{"formula": "Mo2NbZr3N6", "sg": "Cm, No. 8", "case": "(010) biaxial strain, ε = +0.5%", "xc": "r2SCAN meta-GGA", "calculated VBM–CBM gap [eV]": 0.0}
{"formula": "wurtzite BP", "sg": "P6_3mc, No. 186", "case": "(0001) biaxial strain, ε = -0.5%", "xc": "DFT (PBE)", "hole conductivity effective mass (directional harmonic mean) [mₑ]": 0.368, "energy difference ΔE with respect to the unstrained lattice [meV/atom]": 1.055, "average of the two in-plane principal stresses (tension taken as positive) [GPa]": -2.340}
{"formula": "VMo2WSe8", "sg": "P-6m2, No. 187", "xc": "DFT (PBE)", "remark": "doubtful: it includes the strain energy of another functional's geometry", "formation energy [eV per atom]": -0.6}
{"formula": "BiYSbO4Br", "sg": "I4/mmm, No. 139", "case": "(001) biaxial strain, ε = +0.75%", "xc": "DFT (PBEsol)", "out-of-plane strain normal to (001) [%]": -0.636}
{"formula": "Ag2InGaSe4", "sg": "I-4", "xc": "PET-MAD-S 1.6+D3(BJ) (machine-learned potential)", "volume per atom [Å3/atom]": 26}
{"formula": "Ni7PtCo2Fe2", "sg": "Pmm2, No. 25", "case": "(001) biaxial strain, ε = +4.5%", "xc": "PET-OMat-S (machine-learned potential)", "energy difference ΔE with respect to the unstrained lattice [meV/atom]": 26.58, "average of the two in-plane principal stresses (tension taken as positive) [GPa]": 7.425}
{"formula": "MgBaF4", "sg": "R-3m, No. 166", "xc": "r2SCAN0", "calculated min. direct gap [eV]": 9.082, "experiment": "MgBaF4 (Cmc21): optical gap = 9.5 eV (absorption onset from transmission and excitation spectra)"}
{"formula": "Se", "sg": "Pbam, No. 55", "xc": "PBE+D3(BJ)", "bulk modulus [GPa]": 56, "experiment": "Se (hexagonal, P3121): bulk modulus = 9.1 GPa (298 K)"}